First-principles data

formula; space group; system; theory; remark; result; measured
MnPd2; Pnma, No. 62; T = 600 K; r²SCAN; -; "frequency below which heat is carried (50%) 71 cm-1; frequency below which heat is carried (90%) 146 cm-1"; -
HfTi2Pt4Sb4; I-42m, No. 121; p-type carriers; HSE06 with spin–orbit coupling; -; "highest power factor over relaxation time (300 K) 16 ×10¹⁰ W/(m K² s); highest power factor over relaxation time (600 K) 41 ×10¹⁰ W/(m K² s); highest power factor over relaxation time (900 K) 56 ×10¹⁰ W/(m K² s)"; -
C4H9NaO7; P-1, No. 2; n-type conduction; r2SCAN with spin–orbit coupling; -; "highest power factor over relaxation time (300 K) 5.7 ×10¹⁰ W/(m K² s); highest power factor over relaxation time (600 K) 9.5 ×10¹⁰ W/(m K² s); highest power factor over relaxation time (900 K) 9.9 ×10¹⁰ W/(m K² s)"; -
Ga7S10; R32, No. 155; -; r²SCAN; signs depend on the cell's orientation; "electrons' part of the Pockels coefficient (r11) 0.53 pm/V; electrons' part of the Pockels coefficient (r41) 0.00 pm/V"; -
half-Heusler HfRhSb; -; -; r²SCAN; -; "rms displacement along one axis at 0 K (Hf) 0.029 Å; rms displacement along one axis at 0 K (Rh) 0.033 Å; rms displacement along one axis at 0 K (Sb) 0.032 Å"; -
strontium dialuminate (SrAl4O7); Pmn2_1, No. 31; -; r²SCAN; -; static dielectric constant 11; -
SrPdWO6; P312, No. 149; -; r²SCAN; signs depend on the cell's orientation; "Pockels coefficient (r22) 0.92 pm/V; Pockels coefficient (r41) -0.33 pm/V"; -
Ca2PbSi3O9; P-1; at 600 K; r²SCAN; -; "frequency below which heat is carried in 100 nm grains (50%) 54 cm-1; frequency below which heat is carried in 100 nm grains (90%) 434 cm-1"; -
NaTmS2; R-3m, No. 166; -; r²SCAN; -; "rms displacement at 298 K (Na, c) 0.118 Å; rms displacement at 298 K (Na, perpendicular to c) 0.131 Å; rms displacement at 298 K (Tm, c) 0.094 Å; rms displacement at 298 K (Tm, perpendicular to c) 0.077 Å; rms displacement at 298 K (S, c) 0.090 Å; rms displacement at 298 K (S, perpendicular to c) 0.085 Å"; -
Na5Y4Si4O16F; I-4, No. 82; -; r²SCAN; -; "largest longitudinal e 0.15 C/m²; largest longitudinal d 1.7 pC/N; largest shear d 6.8 pC/N; size of hydrostatic d 0.0 pC/N; largest longitudinal g 16.7 mV m/N; largest thickness coupling k2 0.1 %"; -
ordered SrTe0.25S0.75; R-3m, No. 166; T = 300 K; r2SCAN+rVV10; -; "frequency below which heat is carried (50%) 56 cm-1; frequency below which heat is carried (90%) 120 cm-1"; -
In2AlP3; I-4m2, No. 119; -; r²SCAN; -; "powder d 35.3 pm/V; largest d with pump and harmonic polarised alike 48.2 pm/V; Miller ratio 0.076 pm/V"; -
thenardite-type cadmium orthosilicate; -; -; r²SCAN; -; "nearest neighbours (Si–O) 1.64 Å; nearest neighbours (Cd–O) 2.20 Å"; -
indium orthoniobate (InNbO4); Pnc2, No. 30; n-type conduction; r2SCAN with spin–orbit coupling; -; "Seebeck coefficient at 900 K (doping 1e+18 per cm³) -838 μV/K; Seebeck coefficient at 900 K (doping 1e+19 per cm³) -640 μV/K; Seebeck coefficient at 900 K (doping 1e+20 per cm³) -441 μV/K; Seebeck coefficient at 900 K (doping 1e+21 per cm³) -242 μV/K"; -
HoAgTe2; P-42_1m, No. 113; n-type conduction; r2SCAN with spin–orbit coupling; The undoped crystal's own electrons and holes change the coefficient by 10 μV/K or more up to 10¹⁸ per cm³ at 900 K, and the second set's often at heavier doping and lower temperature too. Those values hang on the gap, and on giving electrons and holes the same relaxation time. r2SCAN usually makes a gap too narrow. In the DFT code and without spin-orbit coupling, HSE06 gives these bands a gap of 1.42 eV; "Seebeck coefficient at 900 K (doping 1e+18 per cm³) -628 μV/K; Seebeck coefficient at 900 K (doping 1e+19 per cm³) -474 μV/K; Seebeck coefficient at 900 K (doping 1e+20 per cm³) -284 μV/K; Seebeck coefficient at 900 K (doping 1e+21 per cm³) -130 μV/K"; -
Zn3BeTe4; I-42m, No. 121; p-type carriers; HSE06 with spin–orbit coupling; -; "highest power factor over relaxation time (300 K) 5.7 ×10¹⁰ W/(m K² s); highest power factor over relaxation time (600 K) 17 ×10¹⁰ W/(m K² s); highest power factor over relaxation time (900 K) 31 ×10¹⁰ W/(m K² s)"; -
MgAl10O16; R3m, No. 160; -; r²SCAN; -; "vibrational free energy (50 K) 92 meV/atom; vibrational free energy (100 K) 91 meV/atom; vibrational free energy (200 K) 88 meV/atom; vibrational free energy (298 K) 79 meV/atom; vibrational free energy (600 K) 22 meV/atom; vibrational free energy (1000 K) -106 meV/atom"; -
Hg3(AsO4)Br; P213; -; r²SCAN; -; "mean phonon frequency (Hg) 75 cm-1; mean phonon frequency (As) 309 cm-1; mean phonon frequency (O) 423 cm-1; mean phonon frequency (Br) 96 cm-1"; -
NaSCN·2H2O; C2/c, No. 15; n-type conduction; r2SCAN with spin–orbit coupling; -; "Seebeck coefficient at 900 K (doping 1e+18 per cm³) -692 μV/K; Seebeck coefficient at 900 K (doping 1e+19 per cm³) -494 μV/K; Seebeck coefficient at 900 K (doping 1e+20 per cm³) -303 μV/K; Seebeck coefficient at 900 K (doping 1e+21 per cm³) -136 μV/K"; -
aluminum orthoniobate (AlNbO4); P2/c, No. 13; p-type carriers; r2SCAN with spin–orbit coupling; -; "Seebeck coefficient at 300 K (doping 1e+18 per cm³) 716 μV/K; Seebeck coefficient at 300 K (doping 1e+19 per cm³) 518 μV/K; Seebeck coefficient at 300 K (doping 1e+20 per cm³) 320 μV/K; Seebeck coefficient at 300 K (doping 1e+21 per cm³) 138 μV/K"; -
K2LiBO3; C2, No. 5; -; r²SCAN; without LO-TO splitting; highest zone-center phonon 1283 cm-1; -
silicon(IV) oxide (SiO2); R-3, No. 148; -; r²SCAN; -; volume 18 Å³/atom; SiO2 (P3221): volume 12.55 Å³/atom (diffraction)
TaSeO5; P1, No. 1; n-type conduction; HSE06 with spin–orbit coupling; -; "Seebeck coefficient at 900 K (doping 1e+18 per cm³) -709 μV/K; Seebeck coefficient at 900 K (doping 1e+19 per cm³) -510 μV/K; Seebeck coefficient at 900 K (doping 1e+20 per cm³) -314 μV/K; Seebeck coefficient at 900 K (doping 1e+21 per cm³) -131 μV/K"; -
CaAl2SiO6; Cc, No. 9; T = 600 K; r²SCAN; -; "median free path (heat carriers) 16 nm; median speed (heat carriers) 4.7 km/s; median lifetime (heat carriers) 3.0 ps"; -